Simulation summary

trigonal Ba2SH2 (P-3m1, trigonal) (at 3 GPa) was studied in DFT-PBEsol, where its static dielectric constant equals 10.0. cubic Ag3SO4F (P-43m, cubic) was studied in DFT (LDA), where its volume per atom equals 13.0 Å3/atom. Within DFT (r2SCAN), NaNbS3 (R-3) is found to have a frequency of the lowest Γ-point optical mode (negative values denote imaginary frequencies) of 70.70 cm-1, an average high-frequency dielectric constant of 7.556 and a long-wavelength index of refraction (isotropic average) of 2.749. wurtzite-kesterite Cu2ZnSiS4 (+2% uniaxial strain along [100]) was studied in DFT (LDA), where its volume per atom equals 17.3 Å3/atom. Experiment gives unstrained Cu2ZnSiS4 (Pmn21) a volume of 18.26 Å³/atom (296 K, diffraction). C15 TaV2 (Fd-3m) (+1.6% biaxial strain in the (111) plane, other dimensions held) was studied in HISS, where its theoretical bandgap energy equals 0.00 eV. In experiments on unstrained TaV2 (C-15, Fd-3m), the band gap is 0 eV (a metal, no gap). Within BEEF-vdW, cubic Ba2ZrPdO6 (Fm-3m, cubic) is found to have a volume per atom of 14.2 Å3/atom. Within AM05, TiNbAl6 (C2/m) is found to have a D(E) averaged from about 0.2 eV below to about 0.2 eV above E_F of 0.331 states/eV per atom. Within rVV10, SiGe5P6 (Cm) is found to have a ΔH_f of -0.02 eV per atom. Within TM, cubic InNiSb (F-43m, cubic) is found to have a D(E) averaged from about 0.2 eV below to about 0.2 eV above E_F of 0.356 states/eV per atom and a ⟨v_F⟩ of 7.193 10⁵ m/s. Within r²SCAN+D3(BJ)-ATM, orthorhombic YGe3 (Cmcm, orthorhombic) (-2% uniaxial strain along [010]) is found to have a D(E) averaged from about 0.2 eV below to about 0.2 eV above E_F of 0.304 states/eV per atom, an E_strained − E_unstrained of 3.434 meV per atom and a tension-positive uniaxial stress of -2.723 GPa. cubic CuBC4N4 (P-43m, cubic) (-2.4% biaxial strain in the (001) plane, other dimensions held) was studied in DFT (LDA), where its average high-frequency dielectric constant equals 3.290, its long-wavelength index of refraction (isotropic average) equals 1.814 and its birefringence (n_e − n_o) equals 0.019. CaP (P-6m2) was studied in DFT (r2SCAN) (remark: without LO-TO splitting), where its highest phonon wavenumber at q = 0 (without LO–TO splitting) equals 332 cm-1. Within DFT-PBEsol, tetragonal RuCuZn2 (P4/mmm, tetragonal) is found to have a K_0 of 178 GPa. orthorhombic Al3P2Sb (Imm2, orthorhombic) was studied in hybrid DFT (HSE06), where its theoretical bandgap energy equals 1.31 eV. Be2HgZnTe4 (Pmm2) was studied in hybrid DFT (HSE06), where its volume per atom equals 26.9 Å3/atom. MoIr3 (P63/mmc) (+1.5% biaxial strain in the (0001) plane) was studied in hybrid DFT (HSE06), where its volume per atom equals 14.4 Å3/atom. Experiment gives unstrained MoIr3 (P63/mmc) a volume of 14.29 Å³/atom (diffraction). Within AM05, tetragonal ScAgAu (I4mm, tetragonal) is found to have a ΔH_f of -0.60 eV per atom. Within hybrid DFT (HSE06), AuCu I (remark: doubtful) is found to have a ⟨v_F⟩ of 13.34 10⁵ m/s. tetragonal Ta3VPd4 (I4mm, tetragonal) was studied in DFT (LDA), where its D(E) averaged from about 0.4 eV below to about 0.4 eV above E_F equals 0.799 states/eV per atom. Within hybrid DFT (HSE06), ScAl5N6 (P-4m2) (-1.6% biaxial strain in the (110) plane) is found to have a theoretical bandgap energy of 3.80 eV. monoclinic Mg2SnHg3Se3Te3 (Cm, monoclinic) (on the lattice of Mg2ZnHg3Se3Te3) was studied in hybrid DFT (HSE06), where its theoretical lowest direct bandgap equals 1.515 eV. trigonal HfTi2VN4 (P3m1, trigonal) was studied in DFT-PBEsol (remark: without LO-TO splitting), where its highest phonon wavenumber at q = 0 (without LO–TO splitting) equals 695 cm-1. orthorhombic Ga2SiO5 (Pnnm, orthorhombic) was studied in SevenNet-0 (machine-learned potential), where its K_0 equals 120 GPa. Within HSEsol, YC6 (R-3m) (on the lattice of CaC6) is found to have a D(E) averaged from about 0.2 eV below to about 0.2 eV above E_F of 0.187 states/eV per atom.